## C10H14N4NiO10 in P-1
HLE17 results
maximum local spin moment: 1.620 μB

## NiKSO4 in C2/m
PBE+U results
maximum local spin moment: 1.850 μB

## OsNaBr6 in R-3m, at a pressure of 1 GPa
hybrid DFT (HSE06) results
maximum local spin moment: 2.202 μB

## OsMnBaO6 in P312, under biaxial strain of -4.5% in the (0001) plane
HSEsol results
maximum local spin moment: 2.817 μB

## C6H18Cr2N12 in R-3, uniaxial [1-100] strain of +1.6%
r²SCAN+rVV10 results
maximum local spin moment: 2.697 μB
E_strain: 0.198 meV per atom
uniaxial normal stress (compression negative): 0.418 GPa

## CoSnCl6 in R-3
N12 results
maximum local spin moment: 2.371 μB

## CuEuSF in P4/nmm
PBEsol+SOC results
maximum local spin moment: 6.579 μB
magnitude of the largest atomic orbital magnetic moment: 0.113 μB

## CrLiS2 in P-3m1, same cell size and shape as LiCrSe2
TPSS results
maximum local spin moment: 3.006 μB
observed: unstrained CrLiS2 (P-3m1): ordered moment 2.26 μB (for Cr, powder neutron diffraction)

## iron (Fe) in Fm-3m, uniaxial [111] strain of +1.5%
rMS-RPBEl results
remark: doubtful
maximum local spin moment: 2.681 μB
E_strain: -5.837 meV per atom
uniaxial normal stress (compression negative): 3.420 GPa
observed: unstrained Fe (fcc, Fm-3m): ordered moment 0.7 μB (for Fe, metastable fcc phase)

## MoCu2Br6 in R-3, same cell size and shape as Cu2MoCl6
hybrid DFT (HSE06) results
maximum local spin moment: 1.800 μB

## Rb2MoF6 in P-3m1, on the lattice of Cs2MoF6
HSE12s results
remark: doubtful: the cells may be in different spin or electronic states, so their differences needn't come from the stated change
maximum local spin moment: 1.763 μB

## FeRbCs2F6 in I4/m
DFT (PBEsol) results
maximum local spin moment: 3.911 μB

## alpha-nickel molybdate in C2/m, under biaxial strain of +2.4% in the (100) plane
BLYP results
maximum local spin moment: 1.543 μB
observed: unstrained NiMoO4 (C2/m): ordered moment 1.45 μB (for Ni, 1.5 K, neutron powder diffraction)

## Al3CrCd2O8 in R-3m
DFT (PBEsol) results
maximum local spin moment: 2.821 μB

## FeLuSr2O6 in Fm-3m, under biaxial strain of +1% in the (001) plane
TM results
remark: not the ground state
maximum local spin moment: 2.352 μB

## Fe2Ba2OSe2Br2 in I4/mmm
hybrid DFT (HSE06) results
maximum local spin moment: 3.626 μB